First-principles data

W2Mo2S7Se in P3m1 | GFN1-xTB (tight binding) (remark: doubtful: it relaxed to a cell whose proportions differ from the given one's by over 8%) | atomic volume: 17.5 Å^3/atom
CdO2Sn in P4/nmm, no. 129, under 6 GPa pressure | DFT-PBEsol | atomic volume: 18.0 Å^3/atom
Mo2O9Sr3 in R-3c, no. 167, under 3 GPa pressure | PET-OMat-S (machine-learned potential) | atomic volume: 13.2 Å^3/atom
In2YAl3N6 in Cm | DFT (LDA) | atomic volume: 12.8 Å^3/atom
Ba2O6TiZr in Pmm2, no. 25 | DFT-PBE | atomic volume: 14.3 Å^3/atom
MgCdGeSiO6 in R3, -1.5% biaxial strain in the (0001) plane | PET-MAD-S 1.6 (machine-learned potential) | atomic volume: 9.8 Å^3/atom
CaCdCu4S8Sn2 in P-42m, no. 111 | PET-OMat-S (machine-learned potential) | atomic volume: 22.2 Å^3/atom
Co9Fe in Amm2, no. 38 | PET-OMat-S (machine-learned potential) | atomic volume: 10.8 Å^3/atom
tetragonal CsO2, biaxial ε∥ = +1%, (001) plane | DFT (LDA) | atomic volume: 21.3 Å^3/atom; vs expt.: unstrained CsO2 (I4/mmm): volume = 24.55 Å³/atom (diffraction)
MnCo in R-3m, +1% uniaxial strain along [11-20] | MACE-MPA-0 (machine-learned potential) | atomic volume: 10.8 Å^3/atom
Al2BiO6Ru in R3, no. 146 | DFT-PBE | atomic volume: 10.8 Å^3/atom
CuNa2P in Cmcm, no. 63, uniaxial strain ε = -1.2% along [100] | PET-MAD-S 1.6 (machine-learned potential) | atomic volume: 19.1 Å^3/atom; vs expt.: unstrained CuNa2P (Cmcm): volume = 20.05 Å³/atom (diffraction)
B6La in Pm-3m, no. 221 | DFT (r2SCAN) | atomic volume: 10.2 Å^3/atom; vs expt.: volume = 10.26 Å³/atom (diffraction)
CaO6Sn2Sr in P4/mmm, no. 123 | DFT-PBE | atomic volume: 13.7 Å^3/atom
MgO in F-43m, no. 216 | DFT (r2SCAN) | atomic volume: 11.8 Å^3/atom; vs expt.: MgO (Fm-3m): volume = 9.35 Å³/atom (300 K, diffraction)
tetragonal rutile O2Sn | DFT-PBEsol | atomic volume: 12.2 Å^3/atom; vs expt.: volume = 11.92 Å³/atom (diffraction)